Ga3Ni2Co4Fe3 [P-3m1] was studied in PET-OMat-S (machine-learned potential) (remark: without LO-TO splitting), where its highest phonon wavenumber at q = 0 (without LO–TO splitting) equals 258 cm^-1.
Nb2InScO8 [P2] was studied in MACE-MPA-0 (machine-learned potential) (remark: without LO-TO splitting), where its highest phonon wavenumber at q = 0 (without LO–TO splitting) equals 775 cm^-1.
Within PET-MAD-S 1.6 (machine-learned potential), PbSi4CGe4 [R3m] (remark: without LO-TO splitting) is found to have a highest phonon wavenumber at q = 0 (without LO–TO splitting) of 741 cm^-1.
Within PBE, SnSiO4 [Cmmm] (remark: without LO-TO splitting) is found to have a highest phonon wavenumber at q = 0 (without LO–TO splitting) of 789 cm^-1.
Within PBE+D3(BJ), Nb2S3Se [P3m1] (remark: without LO-TO splitting) is found to have a highest phonon wavenumber at q = 0 (without LO–TO splitting) of 388 cm^-1.
PtFe3 [P4/mmm] (on the lattice of MnFe3) was studied in PBEsol (remark: without LO-TO splitting), where its highest phonon wavenumber at q = 0 (without LO–TO splitting) equals 311 cm^-1.
HgTe [F-43m] was studied in MACE-MPA-0+D3(BJ) (machine-learned potential) (remark: without LO-TO splitting), where its highest phonon wavenumber at q = 0 (without LO–TO splitting) equals 106 cm^-1. Measurements on HgTe (zinc blende, F-43m) find a highest zone-centre phonon of 116 cm⁻¹ (film, 1.5 K, resonant Raman scattering).
Within GFN1-xTB (tight binding), ZnPb3Se4 [R-3m] (remark: without LO-TO splitting) is found to have a highest phonon wavenumber at q = 0 (without LO–TO splitting) of 189 cm^-1.